With SevenNet-0 (machine-learned potential), we obtain for the (110) surface of NbNiCuAl (space group No. 216) (t_film = 8.5 Å) a surface energy of 1.32 J/m2.
With GGA-PBEsol, we obtain for the (11-20) surface of W2RuNi2Si4 (space group P3m1) (3.9 Å film) a calculated band gap of 0.00 eV.
With optB86b-vdW, we obtain for the neutral tantalum vacancy in TiTaCo₂Al₄ (space group No. 25) (supercell of 32 atoms) a density of states within about 0.4 eV of the Fermi level of 0.571 states/eV per atom.
With HSE06 hybrid DFT, we obtain for the (0001) surface of Rh₂Cu₂Zn₃ (space group No. 166) (t_film = 6.0 Å) (remark: doubtful: it includes the strain energy of another functional's geometry) a surface energy of 1.35 J/m2.
Calculations on the neutral sulfur vacancy in ordered In₀.₅Al₀.₅S (space group No. 140) (32-atom cell, chemical potentials of the pure elements) with GGA-PBEsol yield a defect formation energy of 3.20 eV.
With MACE-MPA-0 (machine-learned potential), we obtain for orthorhombic calcium zirconate a volume of 13.4 Å³/atom. In experiments on it, the volume is 12.87 Å³/atom (diffraction).
With r2SCAN-L, we obtain for a neutral Ir vacancy (site 4 of 4) in V2Ir9Cu (space group P4/mmm) (48-atom cell) a density of states within about 0.4 eV of the Fermi level of 0.804 states/eV per atom.
Calculations on nickel substituting for aluminum (site 2 of 3) in La₂PtPd₃Al₄ (space group No. 115) (1-in-16 replacement) with GGA-PBEsol yield a density of states within about 0.4 eV of the Fermi level of 0.728 states/eV per atom.
Calculations on alpha-tin with HISS yield a density of states within about 0.4 eV of the Fermi level of 0.029 states/eV per atom.
With r2SCAN meta-GGA, we obtain for the (100) surface of FrNa₂AsS₄ (space group No. 121) (t_film = 3.6 Å) an electron affinity of 3.03 eV.
With PET-OMat-S (machine-learned potential), we obtain for CsKNaP (space group No. 164) (remark: doubtful: it relaxed to a cell whose proportions differ from the given one's by over 8%) an energy of formation of -0.27 eV/atom.
Calculations on a two-dimensional (2D) nanosheet of Nb₂Mo₃S₇Se₃ (space group No. 8) (layer count 2) with r2SCAN+D3(BJ) yield a cleavage energy of 0.49 J/m2.
With SevenNet-l3i5 (machine-learned potential), we obtain for arsenic substituting for sulfur (3-fold site) in Sb₂S₂Se (space group No. 12) (1-in-12 replacement) (remark: doubtful: it includes the strain energy of another functional's geometry) a substitution energy of 0.87 eV.
Calculations on zinc pyroarsenate (Zn₂As₂O₇) (space group No. 2) with r2SCAN0 yield a calculated band gap of 5.22 eV.
With HSE12s, we obtain for gold substituting for iridium (site 3 of 5) in Ir₅Co₉ (space group No. 156) (dopant: Au, 20%) (remark: doubtful: the cell isn't fully relaxed) a density of states within about 0.4 eV of the Fermi level of 0.306 states/eV per atom, a spin polarisation near the Fermi level of -8.21 %, a net spin moment of the cell of 22.73 μB and a largest spin moment on one atom of 2.607 μB.
Calculations on a (100) film of TiMo2Al2 (about 10 Å thick (on the ordered crystal's own axes), with Ge for the outermost Al) with GGA-PBEsol yield a density of states within about 0.2 eV of the Fermi level of 0.776 states/eV per atom.
Calculations on lanthanum substituting for yttrium (next to 3 As and 3 Bi) in Y₆As₂SbBi₃ (space group No. 2) (1-in-18 replacement) with r2SCAN+SOC yield a density of states within about 0.4 eV of the Fermi level of 0.163 states/eV per atom.
With PET-OMat-S (machine-learned potential), we obtain for Rh₂NiAl₃ (space group No. 10) a volume of 13.1 Å³/atom.
Calculations on Lu2Ni2In (space group P4/mbm) with GGA-PBEsol (remark: doubtful) yield a density of states within about 0.2 eV of the Fermi level of 0.634 states/eV per atom.
Calculations on Rb₂CaSn₂Se₄ (space group No. 12) with mBEEF (remark: doubtful: it includes the strain energy of another functional's geometry) yield an energy of formation of -1.15 eV/atom.
With r2SCAN+SOC, we obtain for arsenic substituting for germanium in SnCoGe (space group No. 216) (1-in-8 replacement) a density of states within about 0.4 eV of the Fermi level of 0.509 states/eV per atom.
With HSE06 hybrid DFT, we obtain for lead substituting for sodium (site 1 of 2) in weberite-type Na₂NiGaF₇ (1-in-8 replacement) (remark: not the ground state) a substitution energy of 4.97 eV.
Calculations on the (010) surface of ordered ZnS₀.₂₅Se₀.₇₅ (space group No. 8) (t_film = 3.9 Å) with HSE06 hybrid DFT yield a calculated band gap of 3.55 eV.
Calculations on chromium substituting for copper in SrCuF₄ (space group No. 140) (1-in-4 replacement) with r2SCAN meta-GGA yield a lattice constant a of 5.667 Å, a lattice constant c of 10.66 Å, a mean distance from the doped site to its 4 nearest neighbours of 1.947 Å and a change in volume per atom of 0.900 %.